Within r2SCAN+U, Mn3NiNd4O12 [No. 2] is found to have a volume of 11.7 Å³/atom.
ordered Hg0.5Zn0.5S [No. 160] was studied in derived from AMSET without the carriers' screening of phonons (r2SCAN's bands fitted to HSE06's, with spin-orbit coupling), and from the phonons' Boltzmann equation (r2SCAN+rVV10), where its ZT_max (p-type, T = 600 K, κph scaled from 300 K) equals 0.558.
SnCd2SiAs4 [No. 82] was studied in r2SCAN, where its volume equals 26.1 Å³/atom.
CdCa2N2 [No. 139] was studied in r2SCAN, where its mass per unit volume equals 4.28 g cm⁻³, its energy above the convex hull of competing phases equals 4 meV/atom and its cohesive energy of the solid equals 3.65 eV/atom.
Within r2SCAN, a CoMo2B2(011) slab [No. 71] (no spin) is found to have a surface formation energy of 3.77 J m-2.
a Bi3SbTe2(131) slab [No. 15] was studied in r2SCAN+rVV10, where its surface formation energy equals 0.40 J m-2.
MgTeO4 [No. 13] was studied in r2SCAN, where its formation enthalpy equals -1.77 eV/atom.
Ag2CaKTe4 [No. 107] was studied in r2SCAN+rVV10, where its formation enthalpy equals -0.77 eV/atom.
AlGaCu2Te2S2 [No. 5] was studied in r2SCAN, where its lattice thermal conductivity κa at 300 K from r2SCAN BTE calculations equals 5.05 W/m-K, its r2SCAN lattice thermal conductivity κL in the b direction at 300 K from the phonon Boltzmann equation equals 5.01 W/m-K, its lattice thermal conductivity κL in the c direction at 300 K from the phonon BTE with the r2SCAN functional equals 5.33 W/m-K, its mean free path above which phonons carry half of the heat at 300 K (Boltzmann transport, r²SCAN) equals 120.9 nm, its isotopically pure average lattice thermal conductivity at 300 K (r2SCAN, BTE) equals 5.16 W/m-K and its Γ_4ph/Γ_total of heat-carrying phonons at 300 K (r2SCAN, BTE) equals 13.8 %.
Within HSE06, BiNdO3 [No. 161] is found to have a formation enthalpy of -2.25 eV/atom.
HfNiBe4 [P-6m2] was studied in r2SCAN, where its bulk modulus equals 150 GPa.
Ba2MgH6 [P-3m1] was studied in r2SCAN, where its formation enthalpy equals -0.57 eV/atom.
Measurements on YNiO3 (monoclinic distorted perovskite, insulating state, P21/c) find an ordered moment of 0.7 μB (powder, for Ni). orthorhombic yttrium nickelate was studied in r2SCAN, where its largest atom-resolved magnetic moment equals 0.94 Bohr magnetons, its magnetisation μ0M equals 0.22 T, its abs(P(EF)) equals 100 % and its lowest energy among non-FM spin configurations, referenced to FM equals 43 meV per magnetic atom.
Bi2MgLa [No. 129] was studied in r2SCAN+rVV10, where its bulk modulus equals 50 GPa.
Within r2SCAN, Bi [C2/m] is found to have an ωp,mid/ωp,max (principal values) of 0.92, an integrated solar absorptance A_sol of an optically flat surface of 19 %, a T_vis (daylight, 200 nm thick film) of 0.00 %, a −Re(ε)/Im(ε) at a wavelength of 555 nm of 1.36, a reflectivity at 555 nm of 79 % and a ΔR between polarizations at 555 nm of 20 points.
As measured, SnCoNb (F-43m) has a density of 8.54 g/cm³ (MgAgAs type, X-ray density). half-Heusler SnCoNb was studied in r2SCAN, where its mass per unit volume equals 8.62 g cm⁻³, its energy above the convex hull of competing phases equals -157 meV/atom and its cohesive energy of the solid equals 5.11 eV/atom.